DFT results

The (001) surface of Ag2HgSnSe3S (space group P1) was studied in r²SCAN+rVV10 (remark: may be polar), where its surface formation energy equals 0.44 J/m2.
Within r2SCAN, ZrS (space group #129) is found to have a volume per atom of 18.0 A^3/atom. Measurements on it find a volume of 19.88 Å³/atom (diffraction).
Within r2SCAN, CaAl3 (space group P63/mmc) is found to have an rms electron velocity at the Fermi level of 7.63 10⁵ m/s, a plasma frequency for light polarized along a of 5.25 eV, an unscreened plasma frequency along b of 5.25 eV and a c-axis plasma frequency of 7.13 eV.
RbCuHfS3 (space group Cmcm) was studied in r2SCAN, where its volume per atom equals 22.4 A^3/atom.
The (100) surface of HgSn3SbP (space group P21/m) was studied in r²SCAN+rVV10, where its surface formation energy equals 0.45 J/m2.
Within the study of a defect (r²SCAN+rVV10, against HSE06's band edges), a substitutional P impurity at the Se site in ordered Mg$_{0.5}$Cd$_{0.5}$Se (space group #115) is found to have a formation energy of the defect with the Fermi level at mid-gap, under growth conditions that favour it of 1.29 eV.
MnCo$_{5}$Al$_{6}$ (space group #65) was studied in r2SCAN, where its mass per unit volume equals 6.01 g/cm^3, its E$_{hull}$ (compound itself excluded from the hull) equals 32 meV atom⁻¹, its energy of cohesion equals 4.50 eV/atom and its total DOS at the Fermi energy equals 0.24 per eV per atom.
Within r²SCAN+rVV10, a (011)-oriented LiNdS$_{2}$ surface (space group #14) is found to have a surface formation energy of 0.75 J/m2.
Within r²SCAN+rVV10, Ba$_{4}$Ti$_{3}$O$_{10}$ (space group #64) is found to have a modulus of rigidity of 54 GPa and a Young's modulus (Y) of 140 GPa.
Ta9Nb18CuB36 (space group Imm2) (no spin) was studied in r2SCAN, where its calculated bandgap equals 0.00 eV.
Within r²SCAN+rVV10, MnPSe$_{3}$ (space group #12) is found to have a bulk modulus B$_{0}$ of 29 GPa. As measured, MnPSe3 (R-3) has a bulk modulus of 35 GPa (powder, high-pressure XRD equation of state).
Within r2SCAN, tetragonal SiS$_{2}$ is found to have a self-trapped hole level depth of 0.57 eV and a self-trapped hole (STH) binding energy of 0.045 eV.
Within HSE06, TiSiO$_{4}$ (space group #65) is found to have a magnetization M of 0.00 μB per atom.
Na$_{2}$SnSe$_{3}$ (space group #14) was studied in r²SCAN+rVV10, where its volume per atom equals 27.3 A^3/atom.
ordered AuAlTe$_{0.5}$Se$_{1.5}$ (space group #5) was studied in r²SCAN+rVV10, where its volume per atom equals 25.0 A^3/atom.
Within r²SCAN+rVV10, a (100)-oriented In$_{4}$Se$_{3}$S$_{2}$ surface (space group #12) is found to have a WF of 4.97 eV.